Calculated properties

palladium; DFT-PBEsol; average volume per atom 14.5 A^3/atom [experiment: volume = 14.71 Å³/atom (diffraction)]
CdHgS2 (space group #156); PET-OMat-S+D3(BJ) (machine-learned potential); average volume per atom 25.6 A^3/atom
Ca2FeO3Cl (space group P4/nmm); PBE+D3(BJ); average volume per atom 14.1 A^3/atom [experiment: volume = 14.44 Å³/atom (diffraction)]
wurtzite aluminum phosphide (space group #186); DFT-PBE; average volume per atom 20.9 A^3/atom
HZO (space group #119); MACE-MPA-0 (machine-learned potential); average volume per atom 14.6 A^3/atom
Al3As2P (space group #36); DFT-PBE; average volume per atom 22.6 A^3/atom
BaSr5GaBiO2 (space group P4/mmm); DFT (r2SCAN); average volume per atom 27.9 A^3/atom
dicesium trisulfide (space group #36); DFT (r2SCAN); average volume per atom 35.1 A^3/atom [experiment: volume = 34.21 Å³/atom (diffraction)]
HfTaSe4 (space group #10); PBE+D3(BJ); average volume per atom 22.3 A^3/atom
CuAg3Br4 (space group #215); DFT-PBE; average volume per atom 29.2 A^3/atom
Cd2Zn2Te3Se (space group R3m); MACE-MPA-0+D3(BJ) (machine-learned potential); average volume per atom 30.3 A^3/atom
CuBiOTe (space group #129); DFT-PBEsol; average volume per atom 19.0 A^3/atom